Calculated properties

BaClHO in #186, keeping the BaHOBr lattice by PBEsol+D3(BJ) => calculated band gap 4.5 eV
CoO2Se2Sr2Zn in #156, uniaxially strained by -0.5% along [11-20] by GGA-PBEsol (remark: not the ground state; doubtful: the k-mesh, or the interpolation on it, may be too coarse; without LO-TO splitting) => highest zone-center phonon frequency 618 cm-1
IrNaS2 in #160 by PBEsol on HSE06 bands with spin–orbit coupling => electron mobility at 300 K (mean over directions) 135.6 cm²/(V s), electron mobility at 300 K (in the basal plane) 158.8 cm²/(V s), electron mobility at 300 K (along c) 89.24 cm²/(V s), hole mobility at 300 K (mean over directions) 18.21 cm²/(V s), hole mobility at 300 K (in the basal plane) 21.18 cm²/(V s), hole mobility at 300 K (along c) 12.27 cm²/(V s)
F8SnSr2 in #12 by HSE => calculated smallest direct gap 6.930 eV
CuAl2-type AgIn2 by PET-OMat-S (machine-learned potential) => formation energy 0.0 eV/atom
Ba2CN2BrI in Cm, at 3 GPa by GGA-PBEsol => static dielectric constant 8
BrCa2P in #166, keeping the Ca2PI lattice by GGA-PBEsol => bulk modulus 26 GPa
Ge2LaMn2N in #65 by HSE => formation energy -0.5 eV/atom
GeLiRuTa in #216, keeping the LiTaRuSn lattice by rMS-RPBEl => calculated smallest direct gap 1.590 eV
AsMo6Si in #200 by LAK => formation energy -0.2 eV/atom
Sc2AgGa3 in P3m1 by r²SCAN => lowest optical phonon at the zone centre (negative if imaginary) 105.5 cm⁻¹
Mo3Sb2V3 in #155 by r²SCAN => density of states within about 0.2 eV of the Fermi level 0.622 states/eV per atom
AgAl6CuW4 in #12 by HSE => calculated band gap 0.0 eV
AgMg2Ni in #123 by BEEF-vdW => volume 17 Å³/atom
CGe2 in #119 by r²SCAN => density of states within about 0.2 eV of the Fermi level 0.027 states/eV per atom
Ga4AlAs5 in I-4 by PET-OMAD-S (machine-learned potential) => lowest optical phonon at the zone centre (negative if imaginary) 83.07 cm⁻¹, mean lattice thermal conductivity at 300 K 23.77 W/(m K), lattice thermal conductivity across the c axis at 300 K 24.13 W/(m K), lattice thermal conductivity along the c axis at 300 K 23.05 W/(m K), mean lattice thermal conductivity at 300 K with a single isotope of each element 24.03 W/(m K)
Mo3TaV2 in #65 by HSE => calculated band gap 0.0 eV
Br2F2KRb in #63, +3% equibiaxial strain in (100) by PBEsol+D3(BJ) => energy relative to the unstrained cell 8.720 meV/atom, mean in-plane stress, positive in tension 1.821 GPa
AgOS3VZn in #1 by BLYP (remark: doubtful) => hole mass (harmonic mean over directions) 1.025 m_e
CoHf2V3 in #166 by AM05 => density of states within about 0.2 eV of the Fermi level 0.831 states/eV per atom
OTi6 in #162, +1% equibiaxial strain in (11-20) by HSE => volume 15 Å³/atom; vs experiment: unstrained OTi6 (P-31m): volume 15.43 Å³/atom (diffraction)
AgGaSc in #63 by r²SCAN+rVV10 => density of states within about 0.4 eV of the Fermi level 0.620 states/eV per atom
Ag2AsPSr2 in #187, at 4 GPa by HSE => calculated smallest direct gap 0.834 eV
Al2AsBiTe4 in #10 by r²SCAN => volume 27 Å³/atom
Al2Cu2NbPd2Ti in #115 by GGA-PBEsol => lowest optical phonon at the zone centre (negative if imaginary) 55.64 cm⁻¹, resistivity from phonons at 300 K (in the basal plane) 41.27 μΩ cm, resistivity from phonons at 300 K (along c) 67.52 μΩ cm, electron-phonon coupling constant λ 0.445, electrons' mean free path at 300 K 4.271 nm
GeS2 in #137 by rev-vdW-DF2 => volume 22 Å³/atom; vs experiment: GeS2 (I-42d): volume 22.88 Å³/atom (diffraction)
Nb8TeSe3 in I4mm by r²SCAN+D3(BJ)-ATM => density of states within about 0.4 eV of the Fermi level 0.560 states/eV per atom, energy of mixing from Nb2Se and Nb2Te in the P4/nmm structure 1.580 meV/atom
Al4CuNiRh6 in #139, -1.5% equibiaxial strain in (100) by PBEsol+DMFT => calculated band gap 0.0 eV
Br4I2Rb2V in #12 by PET-OMat-S (machine-learned potential) (remark: without LO-TO splitting) => highest zone-center phonon frequency 229 cm-1
AgGa4InSe4Te4 in #111 by GGA-PBEsol => bulk modulus 35 GPa
Hf5Ag in P4/mmm by GGA-PBEsol => bulk modulus 114 GPa
LiSScTe in #156 by GGA-PBEsol (remark: without LO-TO splitting) => highest zone-center phonon frequency 397 cm-1